Fe3Ni3In2N2 (space group R-3m), (10-11) surface by r²SCAN → surface energy per unit area 1.45 J/m2
CaMgInSiAs (space group P3m1) by DD-RSH-CAM with spin-orbit coupling → calculated bandgap energy 0.78 eV
monoclinic TlMg₃In₅Te₁₂ (space group C2, #5) by r2SCAN+rVV10 → mean atomic volume 35.3 Å3/atom
orthorhombic CsBiWO₆ (space group Imma, #74) by r2SCAN+U → rigidity modulus 72 GPa, elastic modulus 176 GPa
rhombohedral Ba₂Sc₈Mg₆Zr₈PdC₁₁ (space group R3̄m, #166) by r²SCAN → ΔH_f -0.63 eV per atom
monoclinic Ba₂YF₇ (space group C2/c, #15) by r²SCAN → rigidity modulus 21 GPa, elastic modulus 59 GPa
tetragonal TaZn₂Al (space group P4/mmm, #123), (221) slab by r²SCAN → surface energy per unit area 2.07 J/m2
CaB₂O₄-I by r²SCAN → mean atomic volume 11.0 Å3/atom [experiment: volume = 10.98 Å³/atom (diffraction)]